GaAl3BP5 (R3m) by DFT (LDA) => hole effective mass (harmonic mean over directions) 0.302 mₑ
NbW2CN2 (Amm2) by DFT-r2SCAN => V/N 10.5 Å³/atom
WCoIr (#44) by DFT-HSE06 (remark: doubtful: it relaxed to a cell whose proportions differ from the given one's by over 8%; without LO-TO splitting) => maximum zone-center phonon frequency (no LO-TO splitting) 262 cm⁻¹
KBr3 (P-1) by DFT-PBEsol => computed smallest direct gap 1.578 eV
NaAgZnS2 (#156) by PET-OMat-S (machine-learned potential) => formation energy -0.61 eV/atom
BaCa2O3 (Immm) by MACE-MPA-0 (machine-learned potential) (remark: without LO-TO splitting) => maximum zone-center phonon frequency (no LO-TO splitting) 377 cm⁻¹
cadmium diphosphide (#98) by DFT (LDA) => V/N 21.1 Å³/atom [lab value: CdP2 (Pna21): volume = 23.07 Å³/atom (diffraction)]
AgAlO2 (P63/mmc) by r²SCAN+rVV10 => computed band-gap energy 1.88 eV [lab value: AgAlO2 (β, cristobalite type): band gap = 2.95 eV]
Ca2Cu2Ge2C (#12) by DFT-PBEsol => formation energy -0.14 eV/atom
K2Na4BiAs (#25) by PET-MAD-S 1.6 (machine-learned potential) => V/N 32.2 Å³/atom
Ta2Cr3Mn (R-3m) by DFT-r2SCAN (remark: without LO-TO splitting) => maximum zone-center phonon frequency (no LO-TO splitting) 398 cm⁻¹
TaVSiC3 (#156) by DFT-PBEsol => N(E) within ~0.2 eV of EF 0.542 states/eV per atom, isotropic shear modulus μ (Hill approximation) 76.22 GPa, Hill Young's modulus EH 204.5 GPa, C11 378.2 GPa, C12 142.4 GPa, C13 128.6 GPa